Computed values

BiLuO3 (100) [Pnma], 9.1-Å-thick slab by HISS+SOC (remark: doubtful: it includes the strain energy of another functional's geometry) -> specific surface energy 0.93 J/m²
titanium trialuminide [I4/mmm], bismuth on the titanium site (site 2 of 2), Bi doping level: 25% by rev-vdW-DF2 -> N(E) within ~0.4 eV of E_F 0.375 states/eV per atom
SnCu2MgTe4 [P-42m], antimony on the tellurium site, site fraction 1/16 by PET-OMAD-S (machine-learned potential) -> substitution energy 0.92 eV
In4P3As, (11-20) film, about 10 Å thick ({110} on the underlying cubic axes), with Sb for the outermost As by HSEsol -> computed lowest direct band-gap energy E_dir 1.638 eV
CuNdSi [P6_3/mmc] by DFT-HSE06 -> net magnetic moment μ 1.02 μB/atom
VCu3SSe3 [R3m] by DFT-r2SCAN -> elastic modulus C33 66.84 GPa, elastic modulus C44 27.65 GPa, Poisson's ratio (Hill) 0.251, longitudinal sound speed in the polycrystalline material 3.862 km/s, isotropic aggregate V_S 2.225 km/s, θ_D^el 266.1 K
PdRhScMg (110) [F-43m], 11.2-Å-thick slab by optB86b-vdW -> electron work function 4.18 eV
MoMnCo6 [Amm2] by DFT-r2SCAN (remark: doubtful) -> net magnetic moment μ 1.25 μB/atom
Cd3MgS3Se (010) [Cm], 4.1-Å-thick slab by DFT-PBEsol -> specific surface energy 0.38 J/m²
Ti2Fe3Sb2 [R3m], As substituting for Sb (13-fold site), 1 in 8 by DFT-HSE06 -> substitution energy -0.45 eV
monoclinic InVO4 [C2/m] by DD-r2SCANH -> computed largest energy gap near the Fermi level 5.858 eV, computed gap between the highest occupied and lowest unoccupied levels 5.858 eV
PdBa2O3 (001) [Immm], 6.6-Å-thick slab by DFT-PBEsol -> electron work function 2.33 eV
CaBiO2Cl [P21/m], (010) surface, 4.1 Å film by r2SCAN+D4+SOC -> computed lowest direct band-gap energy E_dir 3.447 eV
Bi4Ni4Ti3 [I-42m] by DFT-HSE06 -> mean atomic volume 19.3 Å^3/atom
Ca2PdIn [P4/mmm], neutral Ca-on-Pd antisite, 32-atom cell by r2SCAN+SOC -> N(E) within ~0.4 eV of E_F 0.536 states/eV per atom
MoNb5C3N3 [P3m1], neutral carbon on the nitrogen site (site 1 of 3), 48-site supercell by DFT-r2SCAN -> mean radial displacement of the defect's first coordination shell (positive outward) -0.012 Å, maximum displacement of a host atom from its unrelaxed position 0.015 Å
Ni3Cu7 [C2/m], (010) surface, 7.1 Å film by DFT-r2SCAN -> mean distance to the closest neighbouring atom 2.444 Å, slab thickness d between the centres of the outermost atoms 5.300 Å, shortest interatomic distance 2.408 Å
Tl4HgS2 [P-1] by DFT-PBEsol (remark: doubtful: it relaxed to a cell whose proportions differ from the given one's by over 8%) -> mean atomic volume 30.5 Å^3/atom
Al8Rh (101) [I4/mmm], 10.7-Å-thick slab by DFT-HSE06 -> N(E) within ~0.2 eV of E_F 0.336 states/eV per atom
Pt2Sn [I4/mmm], (100) surface, 3.9 Å film by PET-MAD-S 1.6 (machine-learned potential) -> specific surface energy 1.47 J/m²
AlGaIr2Ca2 [C2/c], ruthenium on the iridium site, site fraction 1/8 by DFT-HSE06 -> N(E) within ~0.4 eV of E_F 0.355 states/eV per atom
In2Ag2Ba [P4/nmm] by WC (remark: doubtful: it includes the strain energy of another functional's geometry) -> E_f -0.32 eV atom⁻¹
AgY2NaSe4 [P2/m], neutral yttrium vacancy (site 1 of 2), 32-atom supercell, referenced to the pure elements by MACE-MPA-0+D3(BJ) (machine-learned potential) -> energy of formation 6.22 eV
Al5Ag4 [C2/m], neutral aluminum vacancy (next to 6 Ag and 6 Al), 27-site supercell by v2-sregTM -> N(E) within ~0.4 eV of E_F 0.286 states/eV per atom
Cu2CsCl2I (100) [P2_1/m], 21.2-Å-thick slab by DFT-HSE06 -> computed lowest direct band-gap energy E_dir 3.479 eV
AlCu3 [P6_3/mmc], neutral hydrogen in an interstitial position, 24-atom simulation cell, Al-rich chemical potentials by DFT (LDA) (remark: doubtful: it includes the strain energy of another functional's geometry) -> energy of formation -0.03 eV
AlIn4N2As3 [P1], neutral arsenic vacancy (site 1 of 3), 30-atom supercell, referenced to the pure elements by DFT-PBEsol -> energy of formation 0.61 eV
cubic potassium cadmium fluoride by AM05 -> mean atomic volume 17.3 Å^3/atom [experiment: KCdF3 (Pnma): volume 16.13 Å³/atom (diffraction)]
In2ZnSr2 [C2/m], neutral strontium vacancy (8-fold site), 30-site supercell by DFT-r2SCAN -> mean radial displacement of the defect's first coordination shell (positive outward) -0.030 Å, maximum displacement of a host atom from its unrelaxed position 0.277 Å
roquesite (copper indium sulfide), gallium on the indium site, Ga doping level: 25% by DFT-HSE06 -> lattice constant a 5.504 Å, average bond length at the dopant site (4 nearest neighbors) 2.314 Å, relative change in volume per atom -3.028 %
Co7Hf4Ge3Si3 [R3m], neutral hafnium vacancy (12-fold site), 34-atom supercell, referenced to the pure elements by DFT-r2SCAN -> energy of formation 3.56 eV
Ti2CSb (11-20) [R-3m], 4.8-Å-thick slab by HISS -> N(E) within ~0.2 eV of E_F 0.487 states/eV per atom